According to DFT (PBEsol), RuCo3Si8 [C2/m, No. 12] has a unit-cell edge length a of 12.61 angstrom, a b lattice parameter of 3.776 angstrom, a unit cell dimension c of 6.644 angstrom, a density of 5.332 g/cm³, an average nearest-neighbor distance of 2.304 angstrom and an angle between the a and c axes of the conventional cell of 98.26 °.
In the lab, unstrained K3B2Nb3O12 (P31m) shows a = 8.753, c = 3.966 Å (diffraction). According to DFT (PBEsol), K3B2Nb3O12 [P31m, No. 157] ((0001) in-plane biaxial strain of +0.8%) has a unit-cell edge length a of 8.875 angstrom, a unit cell dimension c of 3.894 angstrom, a density of 3.812 g/cm³, an average nearest-neighbor distance of 1.829 angstrom, a smallest first-neighbour distance of potassium of 2.794 angstrom and a distance from potassium to the furthest atom in its first coordination sphere of 3.350 angstrom.
At the DFT (PBEsol) level, InAlN2 [Cm, No. 8] shows a unit-cell edge length a of 12.17 angstrom, a b lattice parameter of 3.304 angstrom, a unit cell dimension c of 7.919 angstrom, a density of 5.495 g/cm³, an average nearest-neighbor distance of 1.957 angstrom and an angle between the a and c axes of the conventional cell of 104.8 °.
Experimentally, ZnTiO3 (R-3) has a = 5.08, c = 13.933 Å (ilmenite) and a density of 5.12 g/cm³ (298 K). At the DFT (PBEsol) level, ilmenite-type ZnTiO3 shows a unit-cell edge length a of 5.063 angstrom, a unit cell dimension c of 13.83 angstrom, a density of 5.233 g/cm³, an average nearest-neighbor distance of 1.899 angstrom, a smallest first-neighbour distance of titanium of 1.870 angstrom and a distance from titanium to the furthest atom in its first coordination sphere of 2.077 angstrom.